Computed values

Compound & Symmetry & System & Method & Remark & Result & experiment \\
\hline
trigonal ordered Cd$_{0.5}$Zn$_{0.5}$Te & P3m1 & - & PBEsol+D3 & without LO-TO splitting & highest zone-center phonon 192 cm⁻¹ & - \\
monoclinic ordered WGe$_{0.5}$Si$_{1.5}$ & P2/m & - & PET-OMat-S (machine-learned potential) & - & formation energy -0.21 eV per atom & - \\
wurtzite ZnSe & - & - & HSE06@PBE & - & calculated smallest direct gap 2.165 eV & band gap 2.83 eV (wurtzite) \\
hexagonal AlP & P-6m2 & - & PET-OMat-S (machine-learned potential) & - & volume 16.8 Å³ per atom & - \\
niningerite (MgS) & - & - & PBEsol & - & bulk modulus 78 GPa & bulk modulus 78.9 GPa (powder, high-pressure equation of state) \\
monoclinic HfPtSe$_{4}$ & P2/m & - & rev-vdW-DF2 & doubtful: the gap is so narrow that the bands may be crossed or inverted & calculated smallest direct gap 0.515 eV & - \\
rhombohedral Li$_{2}$RhPtGa$_{4}$ & R-3m & under biaxial strain of +2% in the (0001) plane & PBE & - & strain normal to the (0001) plane -1.202 % & - \\
trigonal Zn$_{4}$Ta$_{2}$O$_{9}$ & P-3c1 & under biaxial strain of +1% in the (10-10) plane & LDA & doubtful: the result may have an error that comes from the set-up or the analysis & mean distance to the nearest neighbour 1.938 Å & - \\
SnGeC14 & P-4m2 & -1% biaxial strain in the (001) plane & GFN1-xTB (tight binding) & - & volume 7.2 Å³ per atom & - \\
HfSeTe & - & 2D slab, +3% equibiaxial in-plane strain & HSE06 & doubtful & ionization energy 5.15 eV & - \\
α-MnTe & P6$_{3}$/mmc & lattice parameters set to CrTe values & PBE & - & magnetic moment 2.11 μB per atom & - \\
orthorhombic In$_{2}$GaP$_{3}$ & Imm2 & -2.4% [001] uniaxial strain & PBEsol & - & volume 23.3 Å³ per atom & - \\
rhombohedral Ti$_{4}$WC$_{5}$ & R-3m & +2% [0001] uniaxial strain & revPBE & - & density of states within about 0.2 eV of the Fermi level 0.220 states/eV per atom & - \\
Sc2O3 & P-3m1 & - & MACE-MPA-0 (machine-learned potential) & - & volume 11.3 Å³ per atom & Sc2O3 (Ia-3): volume 11.80 Å³/atom (diffraction) \\
TiVSi4 & Amm2 & -2.4% biaxial strain in the (010) plane & r2SCAN & doubtful: the k-mesh, or the interpolation on it, may be too coarse & density of states within about 0.2 eV of the Fermi level 0.453 states/eV per atom & - \\
tetragonal Ga$_{2}$AlPAs$_{2}$ & I-4m2 & under biaxial strain of +1% in the (001) plane & HSE06@PBE & - & calculated band gap 1.67 eV & - \\